Computed values

In experiments on Si (Ia-3), a = 6.64 Å (BC8, phase formed at high pressure) and the density is 2.559 g/cm³ (Si-III (gamma), cubic, metastable, after pressure release). We ran r2SCAN meta-GGA on silicon (Si) (space group Ia-3) and found that its a-axis lattice constant is 6.643 Å, its mass per unit volume is 2.545 g/cc, its average nearest-neighbor distance ⟨d_NN⟩ is 2.317 Å, its minimum first-shell coordination distance d_min of Si is 2.317 Å and its longest Si bond length in the first coordination shell is 2.393 Å.
When Al6 Pt1 (space group C2/m) is calculated with MACE-MPA-0 (machine-learned potential), the wavenumber of the lowest-lying optical phonon at the Brillouin zone centre (negative if imaginary) is 53.38 cm⁻¹.
When MgVI4 (space group R-3m) is calculated with HSE06+D3(BJ), the ΔE_f is -1.45 eV atom⁻¹.
We ran r2SCAN meta-GGA on Sc2 Te4 Ti1 (space group Cmmm) (lattice fixed to that of Sc2HfTe4) and found that its DOS within ~0.2 eV of E_F is 0.456 states/eV per atom, its electron spin polarization in an energy window around E_F is 55.10 % and its maximum site-projected spin moment is 1.202 Bohr magnetons.
As measured, Nb5 Ni1 (Fd-3m) at ambient pressure has a volume of 16.44 Å³/atom (diffraction). When Nb5 Ni1 (space group Cmmm) (under an applied pressure of 5 GPa) is calculated with r2SCAN meta-GGA, the cell volume per atom is 16.3 Å³/atom.
Experimentally, unstrained MgO (Fm-3m) has a volume of 9.33 Å³/atom (diffraction). We ran TPSSh on h-MgO (space group P63/mmc) (-0.75% biaxial strain in the (11-20) plane) and found that its cell volume per atom is 11.0 Å³/atom.
We ran r2SCAN meta-GGA on Ca2AgZn3 (space group R-3m) and found that its ρλ along the c-axis is 15.94 10⁻¹⁶ Ω m².
When alpha-titanium (space group P6_3/mmc) is calculated with vdW-DF (remark: without LO-TO splitting), the highest optical phonon frequency at Γ is 168 cm⁻¹.
We ran SevenNet-l3i5 (machine-learned potential) on Be5 Ti1 (space group P6/mmm) and found that its elastic constant C44 is 101.2 GPa, its Poisson's ratio (Voigt–Reuss–Hill average) is 0.204, its longitudinal sound velocity v_l (polycrystalline) is 8.743 km/s, its speed of sound (shear waves, polycrystal) is 5.333 km/s and its Debye temperature derived from elastic moduli is 834.7 K.
When Ac1 Ag1 O1 Se1 (space group P4/nmm) ((110) in-plane biaxial strain of +0.5%) is calculated with DFT (PBEsol) (remark: without LO-TO splitting), the highest optical phonon frequency at Γ is 416 cm⁻¹.
When Al2 Ca1 O6 Ti1 (space group R3) is calculated with MACE-MPA-0 (machine-learned potential), the cell volume per atom is 10.2 Å³/atom.
We ran r²SCAN+D3(BJ) on In1 Sb1 Se3 (space group Cmc2_1) (under uniaxial strain of +3% in the [100] direction, other dimensions fixed) (remark: without LO-TO splitting) and found that its highest optical phonon frequency at Γ is 217 cm⁻¹.